* Be4CdS5 (space group #160): mBJ mh* (harmonic average over directions) 0.841 m0
* SrLi2 (space group #227): PET-OMat-S (machine-learned potential) frequency of the lowest Γ-point optical mode (negative values denote imaginary frequencies) 87.25 cm⁻¹
* Ti2LaLiO6 (space group #121), at 3 GPa: DFT-r2SCAN V/N 11.1 Å3/atom
* PZT 50/50 (space group #123), at 2.5 GPa: TPSS calculated direct band gap 2.269 eV
* Ag2AuSb (space group #187): PBEsol+D3(BJ) (remark: doubtful) mean Fermi velocity ⟨vF⟩ 9.873 10⁵ m/s
* SnZrS4, free-standing 2D crystal: DFT (LDA) ionization potential (IP) 6.67 eV
* MoW2O9 (space group #164), +1.6% uniaxial strain along [0001], other dimensions held: DFT-PBEsol strain energy Es 3.219 meV atom⁻¹, tension-positive uniaxial stress 5.136 GPa
* SnNbS4, free-standing 2D crystal, -0.75% uniaxial strain in its plane, at right angles to a shortest lattice vector: DFT-PBEsol in-plane lateral strain 0.177 %
* lithium indium oxide (space group #92): DFT-PBEsol density 4.739 g cm⁻³, average nearest-neighbor distance ⟨dNN⟩ 1.968 Å, a 5.705 Å, length of lattice vector c 6.621 Å, mean distance between the indium site and the 4 closest atoms 2.064 Å
* TiSi3C4 (space group #25): GFN1-xTB (tight binding) V/N 12.1 Å3/atom
* BaSrHf2O6 (space group P4/mmm), -1% uniaxial strain along [001]: SevenNet-l3i5 (machine-learned potential) V/N 14.4 Å3/atom
* Al3Cu2Ag (space group #10): r2SCAN+D4 near-Fermi-level density of states (DOS, window half-width ≈ 0.2 eV) 0.292 states/eV per atom
* BaSrTi2O6 (space group Fm-3m): DFT-PBE calculated direct band gap 1.844 eV [experiment: BaSrTi2O6 (alloy, Pm-3m): smallest direct gap 3.96 eV (film, optical transmittance)]
* NaBiO3 (space group R3c): DFT (LDA) V/N 12.8 Å3/atom [experiment: NaBiO3 (R-3): volume 14.31 Å³/atom (diffraction)]
* In4Se3S (space group #160), -0.8% biaxial strain in the (0001) plane: PBE+D3 (remark: doubtful: it includes the strain energy of another functional's geometry) strain energy Es 2.458 meV atom⁻¹
* B2NAs (space group #115), -1% uniaxial strain along [001]: HSEsol calculated direct band gap 0.632 eV
* Al2Ge4O11 (space group #2), +0.5% uniaxial strain along [010]: r2SCAN+D3(BJ) maximum first-shell O–neighbour separation r_max 1.944 Å, average strain perpendicular to the loading direction -0.141 %
* ReMoSSe3 (space group #156): r2SCAN+rVV10 net magnetization 0.15 μ_B/atom
* LaCuTi2O6 (space group P4/mmm): MACE-MPA-0 (machine-learned potential) Hill shear modulus 55.38 GPa, Hill Young's modulus EH 152.3 GPa, single-crystal elastic constant C11 332.4 GPa, single-crystal elastic constant C12 119.5 GPa, single-crystal elastic constant C13 149.7 GPa, single-crystal elastic constant C33 326.6 GPa
* Au2Ag3In5Ga2 (space group Cm): DFT-PBEsol density 9.767 g cm⁻³, average nearest-neighbor distance ⟨dNN⟩ 2.736 Å, a 11.32 Å, cell length b 4.032 Å, length of lattice vector c 11.10 Å, lattice angle β of the conventional cell 106.2 deg
* InGa2BN4 (space group P3m1): DFT-r2SCAN density 6.022 g cm⁻³, average nearest-neighbor distance ⟨dNN⟩ 1.819 Å, a 3.139 Å, length of lattice vector c 10.37 Å, mean distance between the gallium site and the 4 closest atoms 1.933 Å
* CuIn4AuSn4 (space group C2), -0.75% biaxial strain in the (001) plane: SCAN (remark: doubtful: the k-mesh, or the interpolation on it, may be too coarse) near-Fermi-level density of states (DOS, window half-width ≈ 0.2 eV) 0.359 states/eV per atom
* Cd6S3Se2Te (space group Cm), -1.5% uniaxial strain along [001], other dimensions held: DFT-PBEsol strain energy Es 1.763 meV atom⁻¹, tension-positive uniaxial stress -1.105 GPa
* wurtzite aluminum antimonide: DFT-r2SCAN V/N 29.5 Å3/atom [experiment: AlSb (F-43m): volume 28.86 Å³/atom (diffraction)]
* AlLaLu2O6 (space group #87): MACE-MPA-0 (machine-learned potential) frequency of the lowest Γ-point optical mode (negative values denote imaginary frequencies) -266.8 cm⁻¹
* NbZrSr2O6 (space group #123), at 12 GPa: DFT-PBE near-Fermi-level density of states (DOS, window half-width ≈ 0.2 eV) 0.197 states/eV per atom
* L11 CuNi: LDA (VWN) near-Fermi-level density of states (DOS, window half-width ≈ 0.2 eV) 0.842 states/eV per atom, mean Fermi velocity ⟨vF⟩ 3.541 10⁵ m/s
* Ru2CoSi6 (space group #71): DFT (LDA) calculated band gap 0.00 eV
* CdHgSTe (space group #115): PBE+D3(BJ) B0 48 GPa
* TaLuLa2O7 (space group #65): DFT-r2SCAN ΔHf -3.59 eV/atom
* cinnabar-type mercuric selenide, +2.25% biaxial strain in the (0001) plane: PET-MAD-S 1.6+D3(BJ) (machine-learned potential) frequency of the lowest Γ-point optical mode (negative values denote imaginary frequencies) 32.73 cm⁻¹
* TiCdCu2S4 (space group #121): PET-MAD-S 1.6 (machine-learned potential) frequency of the lowest Γ-point optical mode (negative values denote imaginary frequencies) 58.49 cm⁻¹